DFT results

When ordered CdS$_{0.5}$Se$_{0.5}$ (R3m) is calculated with PW91, the Voigt–Reuss–Hill shear modulus is 15.67 GPa, the modulus of elasticity (Hill average) is 42.67 GPa, the elastic constant C$_{11}$ is 76.62 GPa, the elastic constant C$_{12}$ is 40.04 GPa and the elastic constant C$_{13}$ is 36.21 GPa. We ran DFT-PBE on SnCdSTe (R3m) (remark: doubtful: the gap is so narrow that the bands may be inverted) and found that its directionally averaged hole effective mass (harmonic mean) is 0.433 m_0. When Hf5CN4 (R-3m) is calculated with SevenNet-l3i5 (machine-learned potential), the bulk modulus B is 256 GPa. When ZrAl intermetallic (P4/mmm) is calculated with DFT (r2SCAN), the lattice parameter a is 3.038 angstrom, the unit-cell edge length c is 4.165 angstrom, the calculated density is 5.108 g/cm³, the avg. NN distance r$_{NN}$ is 2.992 angstrom, the shortest Zr–neighbor distance in the first coordination shell is 2.992 angstrom and the largest Zr–ligand distance in the first coordination shell is 3.038 angstrom. In experiments on ZrAl (Cmcm), the density is 5.02 g/cm³ (X-ray density, Guinier X-ray diffraction). When ordered W$_{0.5}$Mo$_{0.5}$O$_{2}$ (Cm) (at 1 GPa) is calculated with PBE+D3(BJ), the directionally averaged hole effective mass (harmonic mean) is 0.454 m_0. When galena (PbS) (Fm$\bar{3}$m) is calculated with DFT (r2SCAN), the bulk modulus B is 58 GPa. In experiments on it, the bulk modulus is 62 GPa (cubic, 293 K, polycrystal average from single-crystal data). We ran DFT (r2SCAN) on tantalum titanium silicide (TaTi$_{2}$Si$_{6}$) (C222) (on the lattice of TaTi2Al6) and found that its DOS within ~0.2 eV of E$_{F}$ is 0.335 states/eV per atom. We ran MACE-MPA-0 (machine-learned potential) on cadmium tin oxide (CdSnO$_{3}$) (R32) (+3% biaxial strain in the (0001) plane) and found that its mean atomic volume is 13.8 A^3/atom. When potassium lithium bismuth oxide (KLi$_{6}$BiO$_{6}$) (R$\bar{3}$m) (+1.5% uniaxial strain along [1-100], other dimensions held) is calculated with DFT-PBE, the low-frequency dielectric constant is 11.2. We ran PET-OMat-S (machine-learned potential) on hafnium tin sulfide (Hf$_{3}$SnS$_{8}$) (P$\bar{4}$m2) and found that its mean atomic volume is 21.2 A^3/atom. We ran PBE+D3(BJ) on ordered In$_{0.75}$Ga$_{0.25}$Se (Cm) (+2.4% uniaxial strain along [010]) and found that its lowest q = 0 optical phonon frequency ν$_{opt}$ (minus sign if imaginary) is 40.55 cm^-1. We ran SevenNet-l3i5 (machine-learned potential) on ordered Sc$_{0.8}$In$_{0.2}$N (C2/m) (+1% biaxial strain in the (001) plane) and found that its E(ε) − E(0) is 2.743 meV per atom and its avg. in-plane stress (+ = tension) is 3.638 GPa. We ran PET-MAD-S 1.6 (machine-learned potential) on antiperovskite AlSc$_{3}$C (Pm$\bar{3}$m) and found that its lowest q = 0 optical phonon frequency ν$_{opt}$ (minus sign if imaginary) is 202.6 cm^-1. We ran DFT (r2SCAN) on barium titanium oxide (BaTi$_{2}$O$_{5}$) (C2/m) (-1.5% biaxial strain in the (001) plane) and found that its directionally averaged hole effective mass (harmonic mean) is 4.626 m_0. We ran DFT-PBE on alpha-quartz SiO2 (P3221) and found that its mean atomic volume is 13.4 A^3/atom. When SiO2 (P3221) is measured, the volume is 12.57 Å³/atom (diffraction). When MnSeO$_{4}$ (Cmcm) (spins ferromagnetic) is calculated with DFT (r2SCAN), the lattice parameter a is 5.574 angstrom, the lattice constant b is 8.352 angstrom, the unit-cell edge length c is 6.773 angstrom, the calculated density is 4.169 g/cm³ and the avg. NN distance r$_{NN}$ is 1.727 angstrom. Experimentally, MnSeO4 (α, NiSO4 type, Cmcm) has a density of 4.311 g/cm³ (X-ray density).